[r2SCAN] Be15Ni8Ta6 (Fm-3m): average volume per atom = 10.3 Å3/atom
[r²SCAN+rVV10] YTbSb2 (P-3m1): average volume per atom = 30.5 Å3/atom
[HSE06] Cs3Pb4CuF12 (Immm): average volume per atom = 21.1 Å3/atom
[vdW-DF-cx] Ta8CsTe12 (P-1): average volume per atom = 34.4 Å3/atom
[r2SCAN] Na6LiAl3Ge2O12 (P1): average volume per atom = 12.3 Å3/atom
[r2SCAN] PaPdGa4Sn (I4/mmm): average volume per atom = 19.6 Å3/atom
[PBEsol] PbInPtPd (Cmcm): average volume per atom = 19.2 Å3/atom
[r²SCAN+rVV10] LiIn5Se8 (P-42m): average volume per atom = 28.0 Å3/atom
[r2SCAN] Th2Pt2Sn (P4/mbm): average volume per atom = 24.1 Å3/atom
[r²SCAN+rVV10] CuAcAs2 (I4/mmm): average volume per atom = 22.1 Å3/atom
[HSE06+D3] Cu2SrGeS4 (I-42m): average volume per atom = 19.4 Å3/atom; vs experiment: Cu2SrGeS4 (P32): volume 20.81 Å³/atom (diffraction)
[r2SCAN] Ni3LiO4 (Pm-3m): average volume per atom = 8.5 Å3/atom